Calculated properties

## MoP$_2$O$_7$ (C2, No. 5)
r2SCAN+U results
incompressibility: 128 GPa

## FeSbO$_4$ (iron antimonate) (I4$_1$md, No. 109)
r2SCAN+U results
incompressibility: 206 GPa

## Ca$_3$FeRhO$_6$ (R$\bar{3}$c, No. 167)
DFT-r2SCAN results
incompressibility: 136 GPa

## SrB$_4$O$_6$F$_2$ (P$\bar{1}$, No. 2)
DFT-r2SCAN results
incompressibility: 27 GPa

## La3Ni4Ga4 (I-43m)
DFT-r2SCAN results
incompressibility: 96 GPa

## Ba$_2$GdCu$_3$O$_6$ (P4/mmm, No. 123)
r2SCAN+U results
incompressibility: 107 GPa

## Fe$_2$GaO$_2$(BO$_3$) (Pbam, No. 55)
r2SCAN+U results
incompressibility: 177 GPa

## AgFe$_2$AlTe$_4$ (I$\bar{4}$2m, No. 121)
r2SCAN+rVV10 results
incompressibility: 50 GPa

## La$_2$RhGe$_3$ (P6/mmm, No. 191)
DFT-r2SCAN results
incompressibility: 88 GPa

## AgGaTe$_2$ (silver gallium telluride) (I$\bar{4}$2d, No. 122)
r2SCAN+rVV10 results
incompressibility: 49 GPa
experimental value: bulk modulus = 41.21 GPa (powder)

## Ca2P2O7·2H2O (P-1)
r2SCAN+rVV10 results
incompressibility: 54 GPa

## SrYRh4 (F-43m)
DFT-r2SCAN results
incompressibility: 142 GPa